Computed values

Task: estimate the LDA result for tetragonal ZrMoN (P4/nmm, tetragonal).
Answer: compression modulus 276 GPa

Q: What does GGA-PBEsol give for cubic Sc<sub>31</sub>PdAg<sub>32</sub> (Im-3m, cubic)?
A: The compression modulus is 93 GPa.

Task: estimate the r²SCAN result for orthorhombic LaAg (Pnma, orthorhombic).
Answer: compression modulus 53 GPa
Experimentally, LaAg (Pm-3m) has a bulk modulus of 48.9 GPa (270 K, from measured elastic constants).

Task: estimate the r²SCAN result for orthorhombic BaPdGe<sub>2</sub> (Cmcm, orthorhombic).
Answer: compression modulus 67 GPa